Calculated properties

Crystal & Space group & Case & Theory & Result & experiment \\
\hline
hexagonal gallium phosphide & - & - & r2SCAN+rVV10 & volume per atom 20.1 Å3/atom & GaP (F-43m): volume 20.24 Å³/atom (diffraction) \\
MnTa(211) & Pm-3m & NSP calculation & r²SCAN & vacuum work function 3.83 eV & - \\